Calculated properties

Formula  Symmetry  Case  Theory  Remark  Result  experiment
AuInSn  P4/nmm, no. 129  -  DFT (r2SCAN)  -  mean density of states in a window of roughly ±0.2 eV centred on E_F 0.351 states/eV per atom; orientationally averaged unscreened plasma frequency 7.688 eV; basal-plane Drude plasma energy ħω_p 8.251 eV; ħω_p,c 6.416 eV; ρ_0λ averaged over transport directions 10.78 10⁻¹⁶ Ω m²; ρ_0λ within the basal plane 9.707 10⁻¹⁶ Ω m²  -
Al2Se5  I4/m  +1% biaxial strain in the (001) plane  DFT (r2SCAN)  -  cell volume per atom 25.7 Å³ per atom  -
CsKAsF₆  P3m1, no. 156  -  DFT (r2SCAN)  -  c33 8.07 GPa; c44 9.47 GPa; Voigt-Reuss-Hill Poisson ratio ν_VRH 0.241; aggregate compressional wave velocity V_P 2.517 km s⁻¹; aggregate shear-wave velocity V_S 1.470 km s⁻¹; θ_D^el 187.4 K  -
TiCu4Al  Cmmm  -  DFT (r2SCAN)  -  resistivity ρ at 300 K 17.9 micro-ohm cm  -
SiO₂  P2₁/c, no. 14  +0.75% (100) biaxial strain  DFT (r2SCAN)  -  cell volume per atom 14.8 Å³ per atom  unstrained SiO2 (P3221): volume 12.56 Å³/atom (298 K, diffraction)
CuCrO2  Cmcm  +1.5% uniaxial strain along [100]  hybrid DFT (HSE06)  -  maximum spin magnetic moment on a single atom 2.850 μ_B  unstrained CuCrO2 (R-3m): ordered moment 2.8 μB (single crystal, for Cr, 5 K, neutron diffraction)
AlB₆N₄P₃  R3m, no. 160  -1.5% (0001) biaxial strain  hybrid DFT (HSE06)  -  energy relative to the unstrained structure 7.118 meV atom⁻¹; mean in-plane stress (negative in compression) -8.650 GPa  -
ZnMoN₂  P6₃/mmc, no. 194  -0.75% (101̄0) biaxial strain  hybrid DFT (HSE06)  -  c lattice constant 10.61 Å; crystallographic density D_x 8.223 g/cm3; mean NN distance 2.108 Å; minimum first-shell distance around Zn 2.160 Å; maximum first-shell bond length around zinc 2.175 Å; strain along the (101̄0) plane normal 0.463 %  -
TaRhNiAu  I4̄m2, no. 119  -  MACE-MPA-0 (machine-learned potential)  -  Voigt–Reuss–Hill shear modulus 98.51 GPa; Young's modulus E in the Hill approximation 261.5 GPa; c11 317.0 GPa; c12 222.4 GPa; c13 204.5 GPa; c33 373.5 GPa  -
Ti2CB  P-3m1  -  DFT (PBEsol)  without LO-TO splitting  maximum zone-center phonon frequency (no LO-TO splitting) 697 cm-1  -
Zr3Ti3Ge2Si  P-62m  -  OFR2  -  cell volume per atom 17.7 Å³ per atom  -
Be₂Hg₂STe₃  Pmm2, no. 25  -3% biaxial strain parallel to (001), zero out-of-plane strain  PET-OMAD-S+D3(BJ) (machine-learned potential)  -  energy relative to the unstrained structure 18.11 meV atom⁻¹; mean in-plane stress (negative in compression) -4.213 GPa  -